La2Rh2PdSi3 in Amm2, No. 38 by PET-MAD-S 1.6 (machine-learned potential) (remark: without LO-TO splitting) -> highest-frequency Γ mode without LO–TO splitting 337 cm^-1
CClN in R3m, No. 160 by LDA (remark: without LO-TO splitting) -> highest-frequency Γ mode without LO–TO splitting 2230 cm^-1; vs measured: CClN (Pmmn): highest zone-centre phonon 2210 cm⁻¹ (polycrystal, 78 K, Raman)
V3Re5 in P4/mmm, No. 123 by PET-OMat-S (machine-learned potential) (remark: without LO-TO splitting) -> highest-frequency Γ mode without LO–TO splitting 306 cm^-1
Co5AgAl6 in Cmmm, No. 65 by PET-OMat-S (machine-learned potential) (remark: without LO-TO splitting) -> highest-frequency Γ mode without LO–TO splitting 368 cm^-1
Sr2SnSb2 in Cmc2_1, No. 36 by MACE-MPA-0 (machine-learned potential) (remark: without LO-TO splitting) -> highest-frequency Γ mode without LO–TO splitting 139 cm^-1
Ca2PbO4 in I4/mmm, No. 139 by PBEsol (remark: without LO-TO splitting) -> highest-frequency Γ mode without LO–TO splitting 667 cm^-1
InAl7N2As6 in Pmm2, No. 25 by PET-OMAD-S (machine-learned potential) (remark: without LO-TO splitting) -> highest-frequency Γ mode without LO–TO splitting 551 cm^-1
InAl3P4 in Amm2, +2% biaxial strain in the (100) plane, other dimensions held by PBEsol (remark: without LO-TO splitting) -> highest-frequency Γ mode without LO–TO splitting 404 cm^-1
C2H4P4 in Cc, at 3 GPa by r2SCAN+D3(BJ) (remark: without LO-TO splitting) -> highest-frequency Γ mode without LO–TO splitting 3119 cm^-1
AgPd4NiSn2 in Amm2, No. 38 by MACE-MPA-0 (machine-learned potential) (remark: without LO-TO splitting) -> highest-frequency Γ mode without LO–TO splitting 179 cm^-1
SrZnF4 in Cmcm by PET-MAD-S 1.6 (machine-learned potential) (remark: without LO-TO splitting) -> highest-frequency Γ mode without LO–TO splitting 582 cm^-1
RbScTe2 in R-3m, No. 166 by PET-OMat-S (machine-learned potential) (remark: without LO-TO splitting) -> highest-frequency Γ mode without LO–TO splitting 224 cm^-1
La6In2N in Fm-3m, No. 225 by PBEsol (remark: without LO-TO splitting) -> highest-frequency Γ mode without LO–TO splitting 321 cm^-1
Cd3Pb2Se4Te in R3m, No. 160 by PET-OMAD-S+D3(BJ) (machine-learned potential) (remark: without LO-TO splitting) -> highest-frequency Γ mode without LO–TO splitting 194 cm^-1
Ti3Al3CN5 in P3m1 by MACE-MPA-0 (machine-learned potential) (remark: without LO-TO splitting) -> highest-frequency Γ mode without LO–TO splitting 749 cm^-1
CS2 in P4_2/mnm, No. 136, P = 0.5 GPa by HSE06+D3 (remark: without LO-TO splitting) -> highest-frequency Γ mode without LO–TO splitting 1550 cm^-1; vs measured: CS2 (Cmce) at ambient pressure: highest zone-centre phonon 1530 cm⁻¹ (ATR infrared)